| Crystal | Symmetry | System | Method | Remark | Result | observed |
|---|---|---|---|---|---|---|
| cubic FeSb$_3$ | No. 204 | - | HSE06 hybrid DFT | - | magnetization M 0.25 μB/atom | - |
| Pb2TiSnO6 | P4/mmm | - | SCAN | - | calculated electronic band gap 2.73 eV | - |
| trigonal Ti$_2$W$_2$AlC$_3$ | No. 156 | uniaxially strained by +2% along [0001] | DFT (PBE) | - | average DOS within approximately ±0.4 eV of the Fermi level 0.303 states/eV per atom; energy relative to the unstrained structure 4.356 meV/atom; σ (uniaxial, tension positive) 5.901 GPa | - |
| α-WB | - | -1% isotropic strain within the (001) plane | MACE-MPA-0 (machine-learned potential) | - | energy relative to the unstrained structure 4.381 meV/atom; direction-averaged in-plane stress σ$_{ip}$ (positive for tension) -6.698 GPa | - |
| ZrPtP2Cl2 | Pm | - | PBE+D3(BJ) | - | volume 20.8 Å³/atom | - |
| tetragonal ScNbO$_4$ | No. 115 | 16 GPa | DFT (PBE) | - | volume 10.0 Å³/atom | - |
| cubic Zn$_3$P$_2$ | No. 224 | 4 GPa | PW91 | - | average DOS within approximately ±0.2 eV of the Fermi level 0.117 states/eV per atom | - |
| rhombohedral NaLiBi$_2$O$_6$ | No. 146 | - | DFT (PBE) | - | volume 14.5 Å³/atom | - |
| trigonal WMoTe$_4$ | No. 164 | -1.6% isotropic strain within the (0001) plane | DFT (PBEsol) | - | conduction-band effective mass 0.43 m0 | - |
| trigonal Mg$_2$CdZn$_3$Se$_6$ | No. 156 | +1% isotropic strain within the (11$\bar{2}$0) plane | mBJ | - | conduction-band effective mass 0.23 m0 | - |
| rutile SnO$_2$ | No. 136 | +2% isotropic strain within the (001) plane | DFT-LDA | - | a-axis length 4.825 Å; unit-cell edge length c 3.156 Å; ρ$_{calc}$ 6.812 g/cm3; average nearest-neighbor distance 2.059 Å; shortest bond length from O to its first coordination sphere 2.059 Å; first-shell O bond distance (max.) 2.088 Å | unstrained SnO2 (P42/mnm): a = 4.72, c = 3.18 Å (powder, room-temperature XRD); unstrained SnO2 (rutile, P42/mnm): density = 6.994 g/cm³ |
| monoclinic Mn$_2$Cu$_3$ | No. 12 | +1% isotropic strain within the (001) plane | MACE-MPA-0 (machine-learned potential) | - | volume 12.9 Å³/atom | - |
| hexagonal YGa$_2$ | No. 191 | uniaxially strained by -3% along [0001] | DFT (PBEsol) | doubtful: two programs disagree under PBEsol | lowest optical-branch frequency at the BZ center (negative for an imaginary mode) 48.45 cm-1 | - |
| hexagonal NaLiHg | No. 187 | lattice parameters set to NaAuHg values | DFT (PBE) | - | bulk modulus B$_0$ 21 GPa | - |
| monoclinic In$_2$Sb$_2$S$_3$Te$_3$ | No. 8 | - | LAK | - | calculated electronic band gap 0.84 eV | - |
| trigonal W$_2$Mo$_2$SSe$_7$ | No. 156 | - | PBE+D3(BJ) | - | formation energy from the elements -0.65 eV per atom | - |
| tetragonal CuInO$_2$ | No. 99 | - | DFT-LDA | - | average DOS within approximately ±0.2 eV of the Fermi level 0.380 states/eV per atom | - |
| tetragonal CuZn$_2$InSe$_4$ | No. 121 | - | PET-MAD-S 1.6+D3(BJ) (machine-learned potential) | - | volume 23.2 Å³/atom | - |
| trigonal VSn$_2$S$_6$ | No. 164 | +2% isotropic strain within the (0001) plane | PBE+D3(BJ) | - | strain component in the direction normal to (0001) -2.071 % | - |
| tetragonal ZnAl$_2$SiO$_6$ | No. 87 | - | DFT-LDA | - | volume 9.7 Å³/atom | - |
| hcp Hf | - | - | LAK | - | volume 23.3 Å³/atom | volume = 22.38 Å³/atom (diffraction) |
| monoclinic CoNiGeSi | No. 6 | applied [001]–[010] shear of +2.25% | DFT (PBE) | - | average DOS within approximately ±0.2 eV of the Fermi level 0.381 states/eV per atom | - |
| LiIrIn2 | Fm-3m | - | PET-MAD-S 1.6 (machine-learned potential) | - | bulk modulus B$_0$ 108 GPa | - |
| SiSn | P63mc | +1% uniaxial strain along [1-100] | DFT (PBEsol) | - | lowest optical-branch frequency at the BZ center (negative for an imaginary mode) 45.12 cm-1 | - |